DFT results

Q: What does WC give for ZrCo6Ge3Si3 [#187] (at p = 6 GPa)?
A: The density of states within about 0.4 eV of the Fermi level is 0.655 states/eV per atom.

Experiment gives NbC (Fm-3m) a volume of 11.16 Å³/atom (diffraction).
Q: What does DFT-PBE give for NbC [#216]?
A: The volume is 14.2 Å³ per atom.

Q: What does DFT-PBEsol give for TiTaWCo9 [#99]?
A: The formation energy is -0.24 eV per atom.

Task: estimate the DFT-PBE result for Cu2InGaO4 [#164].
Answer: lattice constant a 3.190 Å, lattice constant c 11.68 Å, density 6.063 g/cm³ and mean distance to the nearest neighbour 1.927 Å